{"compound": "SnCu2SiP4", "space_group": "C2", "method": "r2SCAN", "volume [Å³/atom]": 19}
{"compound": "CClN", "space_group": "I4mm", "system": "at 3 GPa", "method": "vdW-DF3-opt2", "volume [Å³/atom]": 18, "experiment": "CClN (Pmmn) at ambient pressure: volume 21.63 Å³/atom (diffraction)"}
{"compound": "MgSr2O2I2", "space_group": "C2/m", "system": "(001)-plane biaxial strain: +2%", "method": "HSE06", "volume [Å³/atom]": 26}
{"compound": "Fe2TaAl5Ti", "space_group": "Cm", "method": "r2SCAN", "volume [Å³/atom]": 15}
{"compound": "Cd2Pb4Se3Te3", "space_group": "Cm", "system": "external pressure of 3 GPa", "method": "r2SCAN", "volume [Å³/atom]": 28}
{"compound": "SrMgAg2In2", "space_group": "P-3m1", "system": "+0.5% biaxial strain in the (0001) plane", "method": "r²SCAN+SOC", "volume [Å³/atom]": 25}
{"compound": "VBaS3", "space_group": "Cmc21", "method": "SevenNet-0 (machine-learned potential)", "volume [Å³/atom]": 22, "experiment": "volume 21.73 Å³/atom (diffraction)"}
{"compound": "TaLa2N3O", "space_group": "Immm", "method": "BEEF-vdW", "volume [Å³/atom]": 15}
{"compound": "AlPd7Ge2", "space_group": "I4/mmm", "method": "r2SCAN", "volume [Å³/atom]": 16}
{"compound": "Al2NbZr3C2", "space_group": "P3m1", "method": "MACE-MPA-0 (machine-learned potential)", "volume [Å³/atom]": 17}
{"compound": "Mn2HfAs2", "space_group": "I4/mmm", "method": "PBEsol", "volume [Å³/atom]": 15}
{"compound": "NiVSi", "space_group": "Pnma", "system": "+1.2% [001] uniaxial strain", "method": "PBEsol", "volume [Å³/atom]": 12}
{"compound": "NbTaSrBa3O9", "space_group": "P3m1", "system": "(0001)-plane biaxial strain: +2%", "method": "HSE06", "volume [Å³/atom]": 16}
{"compound": "Ni3AgSn2Sb", "space_group": "Cm", "method": "PBEsol", "volume [Å³/atom]": 17}
{"compound": "In3S4", "space_group": "Cmmm", "method": "vdW-DF-cx", "volume [Å³/atom]": 23, "experiment": "In3S4 (Fd-3m): volume 22.02 Å³/atom (diffraction)"}
{"compound": "AlIn3P4", "space_group": "R-3m", "method": "PET-OMat-S (machine-learned potential)", "volume [Å³/atom]": 20}
{"compound": "C20H10N4O2", "space_group": "P-1", "system": "external pressure of 4 GPa", "method": "r²SCAN+D3(BJ)", "volume [Å³/atom]": 8, "experiment": "C20H10N4O2 (P-1) at ambient pressure: volume 10.30 Å³/atom (296 K, diffraction)"}
{"compound": "Pb5GeO8", "space_group": "P-1", "system": "(001)-plane biaxial strain: -1%", "method": "rev-vdW-DF2", "volume [Å³/atom]": 16}
{"compound": "CS2", "space_group": "Cmce", "system": "external pressure of 2 GPa", "method": "r²SCAN+D3(BJ)", "volume [Å³/atom]": 22}
{"compound": "W2NiLa2Sr2O12", "space_group": "R-3m", "method": "r2SCAN", "volume [Å³/atom]": 13}
{"compound": "LiS", "space_group": "P63/mmc", "system": "(0001)-plane biaxial strain: +1.5%", "method": "MS-PBEl", "volume [Å³/atom]": 17}
{"compound": "V5Ba5O14", "space_group": "P-3m1", "method": "r2SCAN", "volume [Å³/atom]": 14}
{"compound": "TlBiF6", "space_group": "Fm-3m", "method": "PBEsol", "volume [Å³/atom]": 21}
{"compound": "HfFe4Zr", "space_group": "F-43m", "system": "-2% uniaxial strain along [001]", "method": "PET-OMat-S (machine-learned potential)", "volume [Å³/atom]": 14}
{"compound": "RbHgTlCl6", "space_group": "P312", "method": "PBEsol", "volume [Å³/atom]": 32}
{"compound": "AuAgNa2Te2", "space_group": "Amm2", "method": "PET-OMat-S (machine-learned potential)", "volume [Å³/atom]": 28}
{"compound": "Cu2KRb3Sb2", "space_group": "Pm", "system": "-1.2% [100] uniaxial strain", "method": "PET-OMAD-S (machine-learned potential)", "volume [Å³/atom]": 34}
{"compound": "AlCd2AgS4", "space_group": "I-42m", "method": "HSE06", "volume [Å³/atom]": 23}
{"compound": "GaCuSi2O6", "space_group": "R3", "system": "(0001)-plane biaxial strain: -2%", "method": "r2SCAN", "volume [Å³/atom]": 9}
{"compound": "CdK2SiTe4", "space_group": "Fmm2", "method": "PBEsol", "volume [Å³/atom]": 32}
{"compound": "μ-Ni6Nb7", "system": "-1% [1-100] uniaxial strain", "method": "PET-OMAD-S (machine-learned potential)", "volume [Å³/atom]": 14}
{"compound": "AlSc3O6", "space_group": "R3", "system": "external pressure of 9 GPa", "method": "PBEsol", "volume [Å³/atom]": 10}